DFT results

FeTiF6 [Immm] by r2SCAN+U => heat of formation -3.23 eV/atom
PmRhH$_{6}$ [R$\bar{3}$m, #166] by r2SCAN shifted to the HSE06 gap => ordinary index n$_{o}$ at 589 nm (E ⊥ c) 2.79, refractive index n$_{c}$ at 589 nm 2.91
inverse Heusler TiFe$_{2}$Co by r2SCAN => average Bader charge of Ti 1.33 e, average Bader charge of Fe -0.31 e, average Bader charge of Co -0.71 e
Gd$_{2}$H$_{4}$Te [R$\bar{3}$m, #166], 155Gd Mössbauer spectrum by r2SCAN => Gd Mössbauer isomer shift with respect to a source in SmPd$_{3}$ 0.58 mm/s, Mössbauer quadrupole coupling of gadolinium 2.41 mm/s, zz component of the Gd electric-field-gradient tensor in its principal axis system 5.48 ×10²¹ V/m², quadrupole asymmetry parameter for gadolinium 0.02
RbMoBr$_{3}$Cl$_{3}$ [Cm, #8] by r2SCAN+U+rVV10 => distance between the nearest molybdenum and chlorine atoms 2.31 Å, distance between the nearest molybdenum and bromine atoms 2.43 Å, distance between the nearest rubidium and chlorine atoms 3.45 Å
K3Bi2V3O12 [C2/c] by r2SCAN => atomic volume 15.8 Å3/atom; vs observed: volume 15.81 Å³/atom (diffraction)
Pr$_{2}$Br$_{5}$ [P2$_{1}$/m, #11] by r2SCAN+rVV10 => single-crystal elastic constant C11 39.3 GPa, single-crystal elastic constant C12 21.3 GPa, single-crystal elastic constant C13 19.3 GPa, single-crystal elastic constant C22 59.1 GPa, single-crystal elastic constant C23 23.9 GPa, single-crystal elastic constant C33 50.6 GPa
Sc$_{4}$AsTe$_{3}$ [I4/mmm, #139] by r2SCAN => n(Te 5s) per atom summed over filled states 1.7, occupied Te 5s band center relative to the Fermi level -12.87 eV, n(Te 5p) per atom summed over filled states 4.7, occupied Te 5p band center relative to the Fermi level -4.52 eV
zeolite ABW-type LiZnAsO$_{4}$·H$_{2}$O by r2SCAN shifted to the HSE06 gap => n$_{∞}$ 1.61, optical dielectric constant 2.58, refractive index at a wavelength of 589 nm 1.62, double refraction at long wavelengths 0.019, double refraction for 589 nm light 0.019, Abbe value 52
Th$_{6}$CoTl$_{2}$ [P$\bar{6}$2m, #189] by r2SCAN => real part of the dielectric function at 633 nm -14, imaginary part of the dielectric constant at a wavelength of 633 nm 28
Mg$_{5}$Au$_{6}$Sn [Cmmm, #65] by r2SCAN => absorption cross section per unit volume of a small sphere in water from 400 to 700 nm 9.4 μm²/μm³, absorption cross section per unit volume of a small sphere in water from 700 to 1350 nm 2.0 μm²/μm³
CoNi$_{3}$Si$_{2}$ [Ibam, #72] by r2SCAN => n(Co 3d) per atom summed over filled states 8.1, occupied Co 3d band center relative to the Fermi level -1.75 eV, n(Ni 3d) per atom summed over filled states 8.9, occupied Ni 3d band center relative to the Fermi level -2.15 eV, n(Si 3p) per atom summed over filled states 3.0, occupied Si 3p band center relative to the Fermi level -4.37 eV
Ca$_{2}$Pt$_{4}$Ga$_{3}$ [Cmce, #64] by r2SCAN => n(Pt 5d) per atom summed over filled states 9.1, occupied Pt 5d band center relative to the Fermi level -3.49 eV, n(Ga 4s) per atom summed over filled states 1.3, occupied Ga 4s band center relative to the Fermi level -7.11 eV, n(Ga 4p) per atom summed over filled states 2.4, occupied Ga 4p band center relative to the Fermi level -3.72 eV
C19H12O2S [P-1] by r2SCAN+rVV10 => average Bader charge of C 0.07 e, average Bader charge of H 0.07 e, average Bader charge of O -1.20 e, average Bader charge of S 0.25 e
Sr2RuPtIn4 [Amm2] by r2SCAN => reflectance at a wavelength of 450 nm 48 %, reflectance at a wavelength of 550 nm 49 %, reflectance at a wavelength of 633 nm 52 %, reflectance at a wavelength of 650 nm 52 %
Zr$_{4}$WZn$_{3}$ [P4/mmm, #123] by r2SCAN => zz component of the W electric-field-gradient tensor in its principal axis system 21.9 ×10²¹ V/m², quadrupole asymmetry parameter for tungsten 0.00